Calculated properties

Crystal  Space group  Case  measured  Theory  Remark  Result
hexagonal DyCuPb  P63mc  -  -  HSE12  doubtful: the cell isn't fully relaxed  computed energy gap 0.00 eV
orthorhombic ScCo  Cmcm  on the lattice of YCo  -  HSE06 hybrid DFT  -  max. atomic spin moment m_s 1.683 Bohr magnetons
hexagonal WSe2  P-6m2  -3% biaxial strain in the (0001) plane  unstrained WSe2 (P63/mmc): volume = 20.15 Å³/atom (diffraction)  rev-vdW-DF2  -  average volume per atom 20.2 Å3/atom
PbFCl-type GdOCl  -  +3% uniaxial strain along [001]  -  SevenNet-0 (machine-learned potential)  -  energy difference ΔE with respect to the unstrained lattice 1.052 meV/atom; uniaxial normal stress (compression negative) 0.477 GPa
VHf2TaSi4  Pmmm  -  -  r2SCAN meta-GGA  -  computed energy gap 0.00 eV
hexagonal BTe3O3F15  P63/m  -3% biaxial strain in the (0001) plane  -  r²SCAN+D3(BJ)  -  energy difference ΔE with respect to the unstrained lattice 4.841 meV/atom; average of the two in-plane principal stresses (tension taken as positive) -2.043 GPa
MoCo3  R-3m  -  MoCo3 (P63/mmc): volume = 11.69 Å³/atom (diffraction)  DFT (PBEsol)  -  average volume per atom 11.1 Å3/atom
monoclinic W2ReSSe5  Cm  -3% biaxial strain in the (001) plane  -  r²SCAN+D3(BJ)  -  largest Re–ligand distance in the first coordination shell 2.521 angstrom; strain perpendicular to the (001) plane 2.185 %
paramontroseite VO2  -  -0.8% biaxial strain in the (010) plane  -  SOGGA11  -  DOS near E_F (about ±0.4 eV) 0.581 states/eV per atom; spin polarization P close to the Fermi level 78.18 %; max. atomic spin moment m_s 0.980 Bohr magnetons
tetragonal BaTa4C6  P4/mmm  -  -  SevenNet-0 (machine-learned potential)  -  E_form 0.36 eV/atom
Zr3TiSb4  P-6m2  P-6m2 order with 50% unlike pairs  -  r²SCAN+SOC  -  DOS near E_F (about ±0.4 eV) 0.555 states/eV per atom
YScZr6Cu4  I4mm  -  -  DFT-LDA  doubtful: it includes the strain energy of another functional's geometry  E_form -0.09 eV/atom
A15 V3Ir  Pm-3n  +4.5% shear strain between [110] and [001]  -  PBEsol+DMFT  -  largest screened d-shell local moment in the paramagnetic phase 0.152 Bohr magnetons; max. instantaneous d moment 1.853 Bohr magnetons; mass enhancement factor 1.232
ZrIr2Si2  I4/mmm  -  -  MS1  -  E_form -0.88 eV/atom
CaInVF6  P312  -  -  optPBE-vdW  -  max. atomic spin moment m_s 1.855 Bohr magnetons
orthorhombic LaTaO4  -  -1.5% uniaxial strain along [100]  -  r2SCAN meta-GGA  -  largest Ta–ligand distance in the first coordination shell 2.118 angstrom; ⟨ε_⊥⟩ 0.535 %
N  Cmcm  at 1.5 GPa  -  rev-vdW-DF2  -  hole eff. mass (directional harmonic avg.) 3.978 m_e
trigonal Ti3MoAl2  P-3m1  -1.5% uniaxial strain along [0001]  -  HSE06 hybrid DFT  doubtful: the average over energy may be far from the value at the Fermi level itself, and can even change the other way  DOS near E_F (about ±0.2 eV) 0.218 states/eV per atom
rhombohedral Lu8O8H7F  R3m  at 10 GPa  -  r²SCAN+SOC  -  hole eff. mass (directional harmonic avg.) 1.303 m_e
monoclinic Al2Zr2Se3S3  Pm  -  -  DFT-LDA  doubtful: it includes the strain energy of another functional's geometry  E_form -1.15 eV/atom
trigonal HfSn4S4Se6  P3m1  +2% biaxial strain in the (0001) plane, other dimensions held  -  DFT-LDA  -  energy difference ΔE with respect to the unstrained lattice 7.843 meV/atom; average of the two in-plane principal stresses (tension taken as positive) 2.841 GPa
tetragonal Nb4Mn2Ir4NiPtAl4  I-42m  -  -  AM05  -  DOS near E_F (about ±0.4 eV) 0.593 states/eV per atom
K2AuAgTe2  C2/m  -  -  HSE06 hybrid DFT  -  computed smallest direct gap 2.074 eV; median optical transition energy E_med 4.663 eV
tetragonal Nb4VCo5  P4/mmm  on the lattice of Nb4VRh5  -  GAM  -  DOS near E_F (about ±0.2 eV) 1.409 states/eV per atom
monoclinic WOI3  C2/m  -  -  r²SCAN+rVV10  -  average volume per atom 29.8 Å3/atom
MgAg2SnSe4  I-42m  +1.5% biaxial strain in the (110) plane  -  TPSSh  -  computed energy gap 0.82 eV
trigonal InGa7Te3Se5  P3m1  -3% biaxial strain in the (0001) plane  -  GW (G0W0 from r²SCAN)  -  computed smallest direct gap 1.254 eV
Zr4C2PO  R-3m  -  -  r2SCAN meta-GGA  -  E_form -1.61 eV/atom
La2Ni4Sb2CN  C2/m  +0.75% uniaxial strain along [010]  -  HSE06 hybrid DFT  -  average volume per atom 16.5 Å3/atom
tetragonal CrHg3  I4/mmm  -  -  DFT (PBEsol)  not the ground state  E_form 0.32 eV/atom
monoclinic Ti2Nb6C4AsP3  Cm  -  -  r2SCAN meta-GGA  -  E_form -0.97 eV/atom
orthorhombic B6NP5  Pmm2  +1.5% biaxial strain in the (001) plane  -  r²SCAN+D4  -  electron band mass 0.37 m_e